{"compound": "hemimorphite (Zn4Si2O7(OH)2·H2O)", "method": "LAK", "cell length a [angstrom]": 8.429, "b [angstrom]": 10.797, "c-axis length [angstrom]": 5.134, "lab value": "a = 8.367, b = 10.73, c = 5.115 Å (diffraction, on the paper's own axes)"}
{"compound": "C14 Fe2Sc", "method": "PBE+D3", "mean atomic volume [Å³ per atom]": 13, "lab value": "Fe2Sc (Fd-3m): volume = 14.53 Å³/atom (diffraction)"}